Simulation summary

Q: What does r²SCAN+rVV10, without spin-orbit coupling, over all directions give for AgCl (space group P4/nmm)?
A: The electron effective mass is 0.28 m₀.
In experiments on AgCl (Fm-3m), the electron mass is 0.43 m_e.

Q: What does r²SCAN+rVV10 give for Li5Ir4H (space group P63/mmc)?
A: The B$_0$ is 145 GPa.

Task: estimate the DFT (r2SCAN) result for LiCa$_3$Al$_6$O$_{12}$ (space group R3m).
Answer: volume per atom 16.4 Å3/atom

Task: estimate the DFT (r2SCAN) result for RuIr$_2$ZnGa$_2$SnGe (space group Pnn2).
Answer: volume per atom 15.7 Å3/atom

Task: estimate the Boltzmann equation in PET-MAD, on a structure that the potential relaxed and DFT didn't result for HfSiO$_4$ (space group I4$_1$/amd) (temperature: 300, grain: 20).
Answer: MLIP-BTE fraction of phonon thermal conductivity arising from intermode tunneling at 300 K 2.00 %, 4-phonon scattering normalised by total scattering for heat-transporting modes at 300 K (phonon Boltzmann equation, MLFF) 3.0 %, Λ at κ$_{cum}$/κ$_L$ = 0.5 (MLP-based phonon BTE, 300 K) 87.5 nm, phonon thermal conductivity along a at 300 K from the BTE with MLIP force constants 18.84 W/(m K), κ$_{lat}$ along the b axis at 300 K from the phonon Boltzmann equation with a machine-learned potential 18.84 W/(m K) and lattice contribution to the c-axis thermal conductivity at 300 K from Boltzmann transport theory with a machine learning potential (MLP) 27.02 W/(m K)
As measured, it has a thermal conductivity of 11 W/(m K) (polycrystal, 295 K).

Q: What does DFT (r2SCAN) give for Ba$_2$MgTaO$_6$ (space group Fm$\bar{3}$m)?
A: The maximum atomic magnetic moment μ$_{max}$ is 0.17 μB, the magnetization is 0.08 T, the absolute DOS spin polarization at E$_F$ is 99 % and the min(E$_{non}$-FM) − E$_{FM}$ is 8 meV per magnetic atom.

Q: What does DFT (r2SCAN) give for 4H-AlN?
A: The volume per atom is 10.4 Å3/atom.

Task: estimate the DFT (PBEsol) result for Li$_2$In$_3$Ge$_3$ (space group P6$_3$cm).
Answer: volume per atom 22.4 Å3/atom

Q: What does HSE06+D3 give for SeS$_2$ (space group P$\bar{3}$m1)?
A: The ΔE$_f$ is 0.37 eV atom⁻¹.

Task: estimate the DFT (r2SCAN) result for Ni$_2$(PO$_4$)F (space group Cc).
Answer: maximum atomic magnetic moment μ$_{max}$ 1.69 μB, magnetization 0.00 T and min(E$_{non}$-FM) − E$_{FM}$ -11 meV per magnetic atom

Task: estimate the DFT (r2SCAN) result for Ti$_2$ZnAl$_3$ (space group Cmmm).
Answer: D$_{calc}$ 4.33 g/cm3, E$_{hull}$ (compound itself excluded from the hull) -3 meV atom⁻¹, cohesive energy of the solid 4.04 eV atom⁻¹ and DOS at the Fermi level 0.46 per eV per atom

Task: estimate the r²SCAN's bands fitted to HSE06's (with spin-orbit coupling) result for Sb$_2$TeS$_2$ (space group Pnma) (temperature: 900, bands: hse06, carriers: holes, doping: 19).
Answer: band gap used in the calculation (HSE06 with spin-orbit coupling) 1.59 eV

Task: estimate the DFT (r2SCAN) result for FeCoAs$_2$ (space group Pmn2$_1$).
Answer: volume per atom 13.4 Å3/atom

Task: estimate the DFT (PBEsol) result for C40 NbSi$_2$ (space group P6$_2$22).
Answer: net magnetic moment μ 0.00 Bohr magnetons per atom

Task: estimate the hybrid DFT (HSE06) result for Ba$_2$GeP$_2$N$_6$ (space group C222$_1$).
Answer: computed minimum direct band gap 4.60 eV

Task: estimate the hybrid DFT (HSE06) result for Si$_2$Te$_3$ (space group P$\bar{3}$).
Answer: net magnetic moment μ 0.00 Bohr magnetons per atom

Q: What does DFT (PBEsol) give for Co$_{23}$B$_6$ (space group Fm$\bar{3}$m)?
A: The electron-phonon resistivity at 300 K along the direction of highest conductivity is 25.00 uOhm cm, the mean current spin polarization ⟨P⟩ (e-ph scattering only) is 79 %, the unsigned mean current spin polarisation with phonon scattering alone is 79 % and the phonon-limited current spin polarization P, maximized over direction is 79 %.

Q: What does hybrid DFT (HSE06) give for HfTi$_5$O$_{12}$ (space group Cmmm)?
A: The ΔE$_f$ is -3.24 eV atom⁻¹.

Task: estimate the DFT (r2SCAN) result for the (10-16) surface of Ti4GeB4N (space group P-6m2).
Answer: E$_{surf}$ 2.46 J/m²

Q: What does DFT (r2SCAN) give for NbBe2C2 (space group P63/mmc)?
A: The volume per atom is 8.6 Å3/atom.

Task: estimate the DFT (r2SCAN) result for Sc2Ti4O11 (space group Cc).
Answer: net magnetic moment μ 0.00 Bohr magnetons per atom

Q: What does hybrid DFT (HSE06) give for Si3O2F6 (space group C2/c)?
A: The ΔE$_f$ is -2.99 eV atom⁻¹.

Task: estimate the Boltzmann equation in r²SCAN result for HfSnO4 (space group P2/c).
Answer: r2SCAN BTE coherent share of κ$_{lat}$ at 300 K 1.91 %, anisotropy factor κ$_{lat}$(max)/κ$_{lat}$(min) at T = 300 K from the BTE with the r2SCAN meta-GGA 1.44, worst-direction phonon thermal conductivity k$_{ph}$ at 300 K (Boltzmann transport, r2SCAN) 12.66 W/(m K), r2SCAN BTE mode-averaged phonon linewidth normalized by frequency at 300 K 1.09 % and average κ$_L$ (r2SCAN, 300 K) 16.0 W/(m K)

Q: What does DFT (r2SCAN) give for Ag4MgBeSi2Se8 (space group P-4)?
A: The D$_{calc}$ is 5.05 g/cm3, the E$_{hull}$ (compound itself excluded from the hull) is 22 meV atom⁻¹ and the cohesive energy of the solid is 3.46 eV atom⁻¹.